DFT results

Pb4V2O4(Se2O5)(SeO3)4 (Fdd2) by revPBE+D3 (remark: D3 may have made this false) => volume 15.8 Å3/atom; vs measured: volume = 15.07 Å³/atom (296 K, diffraction)
fluorite-type AuIn2 by vdW-DF2 => bulk modulus 26 GPa